Calculated properties

We ran r2SCAN meta-GGA on La<sub>2</sub>CuPS<sub>5</sub> in Ima2 and found that its volume is 21.0 Å³ per atom.

We ran r2SCAN meta-GGA on WMo2VC4 in Pmm2 and found that its volume is 10.1 Å³ per atom.

We ran OFR2 on Mo<sub>2</sub>Cr<sub>3</sub>Fe in R-3m (ε_[11-20] = -1.5%, uniaxial) and found that its volume is 12.3 Å³ per atom.

We ran HSE06+D3 on CaFAt in P4/nmm and found that its volume is 26.1 Å³ per atom.

When YAgSn<sub>2</sub>S<sub>4</sub> in P2/m (ε_[001] = -2%, uniaxial) is calculated with r2SCAN meta-GGA, the volume is 23.0 Å³ per atom.

When ZrTiS<sub>6</sub> in Pm is calculated with vdW-DF3-opt1, the volume is 19.3 Å³ per atom.

When LaO<sub>2</sub> in Fm-3m is calculated with PET-OMat-S (machine-learned potential), the volume is 16.0 Å³ per atom.

We ran r²SCAN+SOC on WRuAg<sub>2</sub> in Amm2 and found that its volume is 16.2 Å³ per atom.

We ran PET-OMAD-S (machine-learned potential) on RuAl<sub>3</sub> in C2/c and found that its volume is 14.8 Å³ per atom.

We ran r²SCAN+D3(BJ) on Al<sub>4</sub>Se<sub>4</sub>BrClI<sub>2</sub> in P1 and found that its volume is 30.2 Å³ per atom.

When Hf<sub>3</sub>TiRh<sub>2</sub> in P4mm is calculated with DFT (PBEsol), the volume is 17.4 Å³ per atom.

As measured, unstrained LaBr2 (P63/mmc) has a volume of 33.71 Å³/atom (diffraction). We ran rVV10 on lanthanum dibromide in R3m (+1.2% equibiaxial strain in (0001)) and found that its volume is 34.3 Å³ per atom.

When HfTe<sub>2</sub>Se in P2<sub>1</sub>/m is calculated with DFT-LDA, the volume is 25.4 Å³ per atom.

When InGa<sub>6</sub>As<sub>5</sub>Sb<sub>2</sub> in Imm2 (-2% equibiaxial strain in (001)) is calculated with PET-OMAD-S (machine-learned potential), the volume is 24.5 Å³ per atom.

We ran DFT-LDA on BeZnTe<sub>2</sub> in R3m (+4.5% equibiaxial strain in (0001)) and found that its volume is 25.7 Å³ per atom.

As measured, unstrained Nb (Im-3m) has a volume of 17.98 Å³/atom (diffraction). When niobium in Fddd (-0.75% equibiaxial strain in (010)) is calculated with r2SCAN meta-GGA, the volume is 18.2 Å³ per atom.

When Co<sub>2</sub>P<sub>2</sub>SeS in P2<sub>1</sub> is calculated with PET-OMat-S+D3(BJ) (machine-learned potential), the volume is 13.4 Å³ per atom.

When LaIrH<sub>6</sub> in R-3m (-1.2% equibiaxial strain in (11-20)) is calculated with vdW-DF-cx, the volume is 8.9 Å³ per atom.

We ran rVV10 on CoNi2Ga in P4/mmm (-3% uniaxial strain along [001]) and found that its volume is 11.7 Å³ per atom.

We ran MACE-MPA-0 (machine-learned potential) on Li5Ni in P-62m and found that its volume is 15.8 Å³ per atom.

When Rb<sub>2</sub>CdCl<sub>2</sub>Br<sub>2</sub> in I4/mmm is calculated with r2SCAN meta-GGA, the volume is 33.4 Å³ per atom.

When Mg<sub>2</sub>PbZnSe<sub>4</sub> in I-42m is calculated with DFT-LDA, the volume is 26.9 Å³ per atom.

Experimentally, RhSn (P213) has a volume of 16.92 Å³/atom (diffraction). We ran SCAN on RhSn in P63/mmc and found that its volume is 18.9 Å³ per atom.

When IrGe (Pnma) is measured, the volume is 15.37 Å³/atom (diffraction). We ran DFT (PBEsol) on IrGe in P213 and found that its volume is 14.4 Å³ per atom.